With PET-OMat-S (machine-learned potential), we obtain for WSi4C5 (R3m) a single-crystal elastic constant C44 of 99.59 GPa, a Poisson's ratio from the Hill-averaged bulk and shear moduli of 0.243, a longitudinal sound velocity v_l (polycrystalline) of 8.484 km/s, a transverse wave speed c_T in a polycrystalline solid of 4.940 km/s and an elastic-constant Debye temperature T_D of 734.1 K.

With SevenNet-l3i5 (machine-learned potential), we obtain for TiCu (P-6m2) a ΔE_f of 0.15 eV atom⁻¹. Experiment gives TiCu (P4/nmm) a formation enthalpy of -22.2 kJ/mol (powder, calorimetry).

With LDA, we obtain for NiAg (R-3m) (with the lattice vectors of NiCu) a net spin moment of 0.00 μB per atom.

Calculations on Ba4Hf3ZrO10S2 (P4mm) with HSE06@PBE yield a theoretical energy band gap of 3.57 eV.

Calculations on tungsten triselenide (P4/ncc) with HSE06 yield a theoretical energy band gap of 0.67 eV.

With revPBE+D3(BJ), we obtain for NaInSe2 (R-3m) (-1.2% [1-100] uniaxial strain) a strain energy per atom of 0.838 meV/atom and a σ (uniaxial, tension positive) of -0.944 GPa.

With r2SCAN, we obtain for Ba2TiNbO6 (P4/mmm) a N(E) within ~0.2 eV of E_F of 0.208 states/eV per atom.

Calculations on HfWN2 (P-6) ((0001) biaxial strain, ε = +0.75%) with r2SCAN yield a N(E) within ~0.4 eV of E_F of 0.148 states/eV per atom, a strain energy per atom of 2.430 meV/atom and a mean in-plane stress σ_∥ (positive = tensile) of 4.845 GPa.

With PBEsol, we obtain for B2 ZrRu (10 GPa) a cell length a of 3.183 Å, a crystal density of 9.898 g/cc, an average distance from each atom to its closest neighbor of 2.757 Å, a distance from ruthenium to the closest atom in its first coordination shell of 2.757 Å, a maximum first-shell bond length around ruthenium of 2.757 Å and a ΔV/V of -4.466 %. As measured, ZrRu (Pm-3m) at ambient pressure has a = 3.253 Å (diffraction).

With PET-OMAD-S (machine-learned potential), we obtain for CuPt-ordered In0.5Ga0.5As ((0001) biaxial strain, ε = +1%) a softest optical mode frequency at q = 0 (negative if unstable) of 45.31 cm-1.

With r2SCAN, we obtain for NaTlMnO2 (P21/c) a highest spin moment of any atom of 4.360 Bohr magnetons.

With PET-OMat-S (machine-learned potential), we obtain for TaZn2 (Cmmm) (+0.8% uniaxial strain along [001]) a strain energy per atom of 0.466 meV/atom and a σ (uniaxial, tension positive) of 1.298 GPa.

Calculations on TaNb3W4Mo4 (Cm) with SevenNet-0 (machine-learned potential) yield a mean atomic volume of 16.7 A^3/atom.

Calculations on ordered Ga0.5Al0.5P (P3m1) (-0.75% [11-20] uniaxial strain) with PBE+D3 yield a mean atomic volume of 20.7 A^3/atom.

Calculations on GeTaCSn (Pmm2) with LAK (remark: doubtful: it includes the strain energy of another functional's geometry) yield a ΔE_f of 0.59 eV atom⁻¹.

With PBE, we obtain for tungsten trisulfide (P4/nmm) (remark: doubtful: it relaxed to a cell whose proportions differ from the given one's by over 8%) a single-crystal elastic constant C11 of 88.79 GPa, a single-crystal elastic constant C12 of 45.55 GPa, a single-crystal elastic constant C13 of 1.24 GPa, a single-crystal elastic constant C33 of 3.35 GPa and a single-crystal elastic constant C44 of -0.82 GPa.

With PBE, we obtain for Au2ScGaSe4 (P-3m1) a mean atomic volume of 25.8 A^3/atom.

Calculations on GaAl6P7 (R3m) with MACE-MPA-0+D3(BJ) (machine-learned potential) yield a bulk modulus B of 99 GPa.

With PBEsol, we obtain for Ta2CrC2 (R-3m) (ferromagnetic) a cell length a of 3.096 Å, a length of lattice vector c of 20.94 Å, a crystal density of 12.55 g/cc and an average distance from each atom to its closest neighbor of 2.113 Å.

With PBE+U, we obtain for Lu2CoSi4O12 (C2/m) a mean atomic volume of 12.3 A^3/atom.

With r2SCAN, we obtain for CuZnPb2O6 (R3) (remark: doubtful) a N(E) within ~0.2 eV of E_F of 0.313 states/eV per atom and a highest spin moment of any atom of 0.708 Bohr magnetons.

With PBE+D3(BJ), we obtain for Mo3ReS8 (P-6m2) (+4.5% shear strain between [1-100] and [11-20]) an average distance from each atom to its closest neighbor of 2.382 Å, a distance from sulfur to the closest atom in its first coordination shell of 2.382 Å and a maximum first-shell bond length around sulfur of 2.417 Å.

Calculations on SnGeS2 (Pm) with PBEsol yield a transverse wave speed c_T in a polycrystalline solid of 2.292 km/s and an elastic-constant Debye temperature T_D of 273.8 K.

Calculations on CaTa2O6 (P42/mnm) (+2.4% biaxial strain in the (100) plane, other dimensions held) with PBE0@PBE yield a theoretical direct band gap of 4.887 eV.

Calculations on Zn4SSeTe2 (P4/mmm) with SevenNet-l3i5 (machine-learned potential) (remark: without LO-TO splitting) yield a highest-frequency Γ mode without LO–TO splitting of 179 cm-1.

With PET-OMAD-S (machine-learned potential), we obtain for Sn5Si9 (R3m) a mean atomic volume of 24.7 A^3/atom.

Calculations on trichromium silicide (Fm-3m) ((110) plane strained biaxially by +3%, remaining dimensions unchanged) with MS2 (remark: doubtful) yield a net spin moment of 0.50 μB per atom.

Calculations on B2NP (R3m) (+0.8% biaxial strain in the (11-20) plane) with PET-MAD-S 1.6 (machine-learned potential) yield a strain energy per atom of 1.785 meV/atom and a mean in-plane stress σ_∥ (positive = tensile) of 4.025 GPa.

With PBE+D3(BJ), we obtain for Mo2Se3Te (P3m1) (-1.5% biaxial strain in the (0001) plane) an electron band mass of 0.48 m_e.

Calculations on Pd5NiGe3 (Amm2) ((001) biaxial strain, ε = -2.4%) with r2SCAN yield a mean atomic volume of 14.3 A^3/atom.

With MACE-MPA-0+D3(BJ) (machine-learned potential), we obtain for titanium orthosilicate (I4_1md) a ΔE_f of -3.00 eV atom⁻¹.

Calculations on dicobalt silicide (Fm-3m) with SevenNet-l3i5 (machine-learned potential) yield a bulk modulus B of 189 GPa.